| Crystal | Symmetry | Method | Result | expt. |
|---|---|---|---|---|
| famatinite-type Cu3SbSe4 | - | OFR2 | formation energy per atom -0.19 eV atom⁻¹ | formation enthalpy -178.6 kJ/mol (298 K, EMF) |
| LaVI5O16 | P2_1/c, #14 | MS2 | formation energy per atom -1.05 eV atom⁻¹ | - |
| InI | Cmcm, #63 | HSE06 | static dielectric constant κ 40.8 | static permittivity 25.7 |
| Cr2GaC | P6_3/mmc, #194 | LDA | unit cell dimension a 2.807 Å; c-axis lattice parameter 12.259 Å | a = 2.88, c = 12.61 Å |
| MgZn2-type GdRu2 | - | r2SCANh | unit cell dimension a 5.272 Å; c-axis lattice parameter 8.926 Å | a = 5.271, c = 8.904 Å (MgZn2 type) |
| Cs2CdSn3Se8 | P2_12_12_1, #19 | PBE | volume 37.9 Å3/atom | volume 33.44 Å³/atom (293 K, diffraction) |
| L21 Pd2HfIn | - | HSE06, corrected for spin-orbit coupling | formation energy per atom -0.83 eV atom⁻¹ | - |
| Fe2VSn | Fm-3m, #225 | r2SCANh | unit cell dimension a 6.074 Å | a = 5.959 Å (diffraction) |